Benchmark for BaTb2NiO5 (Immm)

Volume: calculated: DFT-r2SCAN 13.73 Å³/atom; r2SCAN+U 13.82 Å³/atom; r2SCAN+rVV10 13.58 Å³/atom | measured: 13.90 Å³/atom (diffraction)